{"compound": "In7Te10", "space_group": "R32", "method": "DFT (PBEsol)", "formation energy [eV per atom]": -0.26}
{"compound": "Zn3NbZr4", "space_group": "P4/mmm, no. 123", "method": "HSE06 hybrid DFT", "elastic constant C33 [GPa]": 130.1, "elastic constant C44 [GPa]": 66.53, "Poisson's ratio (Hill average)": 0.357}
{"compound": "pyrochlore Sn2Gd2O7", "system": "substitutional silicon on the tin site, 1 in 8", "method": "HSE06 hybrid DFT", "computed widest gap near the Fermi level [eV]": 4.496, "computed gap between filled and empty levels [eV]": 4.496, "net spin moment of the cell [μB]": 56, "largest spin moment on one atom [μB]": 6.926, "lab value": "undoped Sn2Gd2O7 (Fd-3m): band gap 4.9 eV (experimental value quoted from Pei et al.)"}
{"compound": "BaSrCd2Sb2Br2", "space_group": "P2/m", "method": "r2SCAN meta-GGA", "remark": "doubtful: it includes the strain energy of another functional's geometry", "formation energy [eV per atom]": -1.36}
{"compound": "BiZnSrSb", "space_group": "C2/m, no. 12", "method": "HSE06 hybrid DFT", "computed gap between filled and empty levels [eV]": 0.000}
{"compound": "TiHfGe4(0 1 0) surface", "space_group": "Amm2, no. 38", "system": "7.4 Å film", "method": "r2SCAN meta-GGA", "remark": "doubtful: it includes the strain energy of another functional's geometry", "surface energy [J/m²]": 1.64}
{"compound": "Rh3PdCa2Ge2P2", "space_group": "C2, no. 5", "method": "MACE-MPA-0 (machine-learned potential)", "formation energy [eV per atom]": -0.88}
{"compound": "SnTaS4", "space_group": "C2/m, no. 12", "system": "2D form, 5 layers", "method": "rVV10", "remark": "doubtful", "work function [eV]": 5.84}
{"compound": "GaRhLa", "space_group": "P4/nmm, no. 129", "system": "neutral hydrogen interstitial defect, 24-atom cell", "method": "DFT (PBEsol)", "density of states within about 0.4 eV of the Fermi level [states/eV per atom]": 0.657}
{"compound": "AlAu4Ti3(1 0 0) surface", "space_group": "I4/mmm, no. 139", "system": "8.8 Å film", "method": "HISS", "remark": "doubtful", "work function [eV]": 4.11}
{"compound": "Ga4Pt6Sr", "space_group": "P-6m2, no. 187", "system": "neutral gallium vacancy (9-fold site), 33-atom cell", "method": "r2SCAN meta-GGA", "mean outward shift of the defect site's first shell of neighbours [Å]": -0.126, "largest shift of a host atom [Å]": 0.190}
{"compound": "Ga3Sc7N2", "space_group": "Cmmm, no. 65", "system": "neutral scandium vacancy (site 1 of 4), 24-atom cell", "method": "r2SCAN meta-GGA", "mean outward shift of the defect site's first shell of neighbours [Å]": 0.185, "largest shift of a host atom [Å]": 0.185}
{"compound": "MnTe2", "space_group": "Cmcm", "method": "vdW-DF2", "density of states within about 0.4 eV of the Fermi level [states/eV per atom]": 0.357, "largest spin moment on one atom [μB]": 2.977, "lab value": "MnTe2 (pyrite, Pa-3): ordered moment 5 μB (for Mn)"}
{"compound": "GaZnPdIr2FeTi2", "space_group": "I2_12_12_1, no. 24", "method": "DFT (PBEsol)", "net magnetic moment [μB per atom]": 0.04}
{"compound": "Ni2Pd2Pt6CoMn", "space_group": "Pm, no. 6", "method": "DFT (PBEsol)", "mean distance from Pt to its 12 nearest neighbours [Å]": 2.692}
{"compound": "AlCu2BS4(1 0 0) surface", "space_group": "I-4, no. 82", "system": "5.1 Å film", "method": "DFT (PBEsol)", "remark": "doubtful: the cells may differ in a second way, such as a distortion that only some of them made, so their differences needn't come from the stated change", "ionization potential [eV]": 5.33}
{"compound": "PtTe5", "space_group": "Cmmm, no. 65", "method": "r2SCAN meta-GGA", "formation energy [eV per atom]": -0.14}
{"compound": "AlGeO3", "space_group": "P-31m", "system": "(10-10) surface, 12.6 Å film", "method": "r2SCAN meta-GGA", "electron affinity [eV]": 3.10}
{"compound": "MnLiKCl6(11-20) surface", "space_group": "P312, no. 149", "system": "9.3 Å film", "method": "HSE06 hybrid DFT", "mean distance to the nearest neighbour [Å]": 2.322, "distance between the film's outermost nuclei [Å]": 9.357, "shortest distance between two atoms [Å]": 2.145}
{"compound": "BiAs2S4", "space_group": "P1, no. 1", "system": "substitutional germanium on the bismuth site (site 1 of 2), 1 in 4", "method": "DFT (PBEsol)", "computed widest gap near the Fermi level [eV]": 0.484, "computed gap between filled and empty levels [eV]": 0.045}
{"compound": "Al2CoHf", "system": "film, in (001) orientation,, about 13 Å thick (on the ordered crystal's own axes), with Ga for the outermost Al", "method": "r2SCAN meta-GGA", "density of states within about 0.2 eV of the Fermi level [states/eV per atom]": 0.398}
{"compound": "Zn4Au2EuSrGe2", "space_group": "Amm2, no. 38", "method": "DFT (PBEsol)", "volume [Å³ per atom]": 19.6}
{"compound": "Cs2IrFCl5", "space_group": "I4mm", "system": "(100) surface, 10.7 Å film", "method": "r2SCAN meta-GGA", "largest spin moment on one atom [μB]": 0.569}
{"compound": "SnPd5Se2", "space_group": "I4/mmm, no. 139", "method": "rVV10", "elastic constant C33 [GPa]": 60.92, "elastic constant C44 [GPa]": 29.02, "Poisson's ratio (Hill average)": 0.284}
{"compound": "Sn2Ge3C", "space_group": "Imm2, no. 44", "method": "DFT-LDA", "formation energy [eV per atom]": 0.45}
{"compound": "PtPd3P2Te6", "space_group": "P-3m1, no. 164", "method": "MACE-MPA-0 (machine-learned potential)", "elastic Debye temperature [K]": 175.8}
{"compound": "Sn2Ag2Ba3(0 1 0) surface", "space_group": "C2/m, no. 12", "system": "9.9 Å film", "method": "mBEEF", "density of states within about 0.2 eV of the Fermi level [states/eV per atom]": 0.574}
{"compound": "Ca2Sb2O7", "space_group": "Imma", "method": "HSE06 hybrid DFT", "lattice constant a [Å]": 7.302, "lattice constant b [Å]": 10.22, "lattice constant c [Å]": 7.477, "lab value": "a = 7.304, b = 10.225, c = 7.461 Å (298 K, powder X-ray diffraction, on the paper's own axes)"}
{"compound": "Nb2Ti(1 0 1) surface", "space_group": "I4/mmm, no. 139", "system": "12.4 Å film", "method": "r²SCAN+SOC", "surface energy [J/m²]": 2.07}
{"compound": "Cu2IrMg", "space_group": "P4/mmm, no. 123", "method": "r2SCAN meta-GGA", "density of states within about 0.4 eV of the Fermi level [states/eV per atom]": 0.470}
{"compound": "SnGeSiO6(11-20) surface", "space_group": "P312, no. 149", "system": "9.6 Å film", "method": "r²SCAN-L", "remark": "doubtful: it includes the strain energy of another functional's geometry", "surface energy [J/m²]": 1.53}
{"compound": "GeSi3C(11-20) surface", "space_group": "R-3m, no. 166", "system": "7.2 Å film", "method": "r²SCAN+SOC", "work function [eV]": 4.86}